Calculated properties

YbBiCl6 (space group C2); r²SCAN+rVV10; G 5.8 GPa; Young's modulus (Y) 15.0 GPa; Poisson's ratio 0.30; theoretical density 4.14 g/cm³; inverse volume compressibility 11.3 GPa; elastic anisotropy (universal index) 0.68
YRu2SiP (space group No. 107); r²SCAN; NN Ru–P separation 2.33 angstrom; NN Ru–Si separation 2.37 angstrom; NN Y–Ru separation 3.11 angstrom
ytterbium molybdenum selenide (YbMo6Se8) (space group No. 148); r²SCAN; theoretical density 7.34 g/cm³
potassium manganese chloride (K3MnCl6) (space group No. 14); r²SCAN+U+rVV10; hole effective mass along the b axis 4.7 m_e; hole effective mass along [100] 6.8 m_e
Bi2CuTiO6 (space group P21/c); r²SCAN shifted to the HSE06 gap; refractive index (589 nm, nearly ⊥ ab plane) 2.52; refractive index at 589 nm for light polarized along b 2.63; refractive index n at 8° from [100] (λ = 589 nm) 2.68
Sr-Pt-Ag compound Sr3PtAg (space group No. 14); r²SCAN; resistivity × MFP, worst axis 53.7 ×10⁻¹⁶ Ω m²
K3ZnNi2F9 (space group P-3m1); r²SCAN+U; F 2p electron count per atom (filled states) 5.8; mean energy of the filled fluorine 2p states measured from the valence band edge -2.51 eV
zinc iron tin oxide (ZnFeSn2O6) (space group No. 1); r²SCAN+U; second-order elastic constant C11 307 GPa; second-order elastic constant C12 156 GPa; second-order elastic constant C13 109 GPa; second-order elastic constant C22 281 GPa; second-order elastic constant C23 97.9 GPa; second-order elastic constant C33 211 GPa
HT-clinoenstatite magnesium metasilicate; r²SCAN; G 68.1 GPa; Young's modulus (Y) 172 GPa; Poisson's ratio 0.26; theoretical density 3.10 g/cm³; inverse volume compressibility 118 GPa; elastic anisotropy (universal index) 0.39; vs experiment: bulk modulus = 104 GPa (clinoenstatite HP-C2/c, high-pressure phase); MgSiO3 (bridgmanite, Pnma): shear modulus = 184.2 GPa; MgSiO3 (enstatite, Pbca): Poisson's ratio = 0.22; MgSiO3 (phase not stated): Young's modulus = 90 GPa (ceramic), density = 3.192 g/cm³ (298 K)
NiIr (space group R-3m); r²SCAN; average volume of nickel atoms by Bader partitioning 11.0 Å^3; average volume of iridium atoms by Bader partitioning 14.4 Å^3
Sc-Cu-Al compound ScCu3Al2 (space group No. 194); r²SCAN; orbital-resolved DOS at E_F for Sc 3d (eV⁻¹ per Sc atom) 0.57; orbital-resolved DOS at E_F for Cu 3d (eV⁻¹ per Cu atom) 0.063; orbital-resolved DOS at E_F for Al 3p (eV⁻¹ per Al atom) 0.28
K2Zn2MnS4 (space group C2/m); r²SCAN; electron effective mass m_n* (density of states) 2.4 m_e; CB effective density of states at 300 K 9.6e+19 cm⁻³; separation between the lowest conduction band and the next one of the same spin 0.10 eV; hole effective mass 1.1 m_e; valence-band density-of-states effective mass 3.9 m_e; hole effective density of states (Nv) at 300 K 1.9e+20 cm⁻³
copper magnesium tin telluride (Cu2MgSnTe4) (space group No. 111); r²SCAN+rVV10 (remark: metallic, and in good metals electrons carry most of the heat); B/G ratio 2.64; longitudinal elastic wave velocity (v_l) 3.69 km s⁻¹; transverse elastic wave velocity v_t 1.85 km s⁻¹; Debye sound velocity v_D 2.08 km s⁻¹; T_D 200 K; minimum lattice thermal conductivity κ_min 0.43 W/mK
Ca-Pd-Zn compound CaPdZn4 (space group No. 216); r²SCAN (remark: metallic, and in good metals electrons carry most of the heat); B/G ratio 1.80; longitudinal elastic wave velocity (v_l) 4.69 km s⁻¹; transverse elastic wave velocity v_t 2.65 km s⁻¹; Debye sound velocity v_D 2.95 km s⁻¹; T_D 349 K; minimum lattice thermal conductivity κ_min 0.88 W/mK
HfTi2AlC (space group P4/mmm); r²SCAN; principal component of the electric field gradient at the hafnium site -51.6 ×10²¹ V/m²; quadrupole asymmetry parameter for hafnium 0.00; Hf quadrupolar coupling magnitude 4208 MHz; highest Hf NQR frequency 902 MHz; principal component of the electric field gradient at the titanium site -12.7 ×10²¹ V/m²; quadrupole asymmetry parameter for titanium 0.07
sodium strontium iodide (NaSrI3) (space group No. 174); r²SCAN+rVV10; Sr quadrupolar coupling magnitude 25.7 MHz; highest Sr NQR frequency 4.29 MHz; principal component of the electric field gradient at the iodine site -9.60 ×10²¹ V/m²; quadrupole asymmetry parameter for iodine 0.00; I quadrupolar coupling magnitude 160 MHz; highest I NQR frequency 47.9 MHz
potassium uranium chloride (KUCl4) (space group No. 15); r²SCAN+U; atomic volume 29.9 Å^3/atom
potassium sodium chromium oxide (KNaCrO4) (space group No. 156); r²SCAN; valence-band separation E_v1 − E_v2 0.01 eV
BaMgCoGa2 (space group P4/mmm); r²SCAN; G 41.9 GPa; Young's modulus (Y) 102 GPa; Poisson's ratio 0.21; theoretical density 5.50 g/cm³; inverse volume compressibility 58.9 GPa; elastic anisotropy (universal index) 1.2
barium nickel iridium phosphide (BaNiIrP2) (space group No. 119); r²SCAN; absorptive part of the interband relative permittivity at 3 eV 9.1; absorptive part of the interband relative permittivity at 5 eV 6.2
BaRhBi2 (space group Cmcm); r²SCAN+rVV10; orbital-resolved DOS at E_F for Ba 5d (eV⁻¹ per Ba atom) 0.26; orbital-resolved DOS at E_F for Rh 4d (eV⁻¹ per Rh atom) 0.66; orbital-resolved DOS at E_F for Bi 6s (eV⁻¹ per Bi atom) 0.044; orbital-resolved DOS at E_F for Bi 6p (eV⁻¹ per Bi atom) 0.37
EuFe2P2 (space group I4/mmm); r²SCAN; net magnetization 0.00 Bohr magnetons per atom; vs experiment: saturation moment per atom = 1.34 μB (ThCr2Si2-type, powder, 2 K, magnetization vs field)
Rb2ZnSnSe4 (space group I-42m); r²SCAN+rVV10; electron effective mass m_n* (density of states) 0.99 m_e; CB effective density of states at 300 K 2.5e+19 cm⁻³; energy offset of the second conduction band from the first 1.54 eV; hole effective mass 1.1 m_e; valence-band density-of-states effective mass 2.8 m_e; hole effective density of states (Nv) at 300 K 1.2e+20 cm⁻³
Mn-Pd-Ag compound MnPd2Ag (space group No. 123); r²SCAN; absorptive part of the interband relative permittivity at 3 eV 13; absorptive part of the interband relative permittivity at 5 eV 5.2